rVV10 predicts that C$_{13}$H$_6$F$_3$I$_2$N (space group P2$_1$2$_1$2$_1$, #19) (under 4 GPa) (remark: doubtful: the cell isn't fully relaxed) has a V/N of 11.4 A^3/atom. In experiments on C13H6F3I2N (P212121) at ambient pressure, the volume is 13.91 Å³/atom (120 K, diffraction).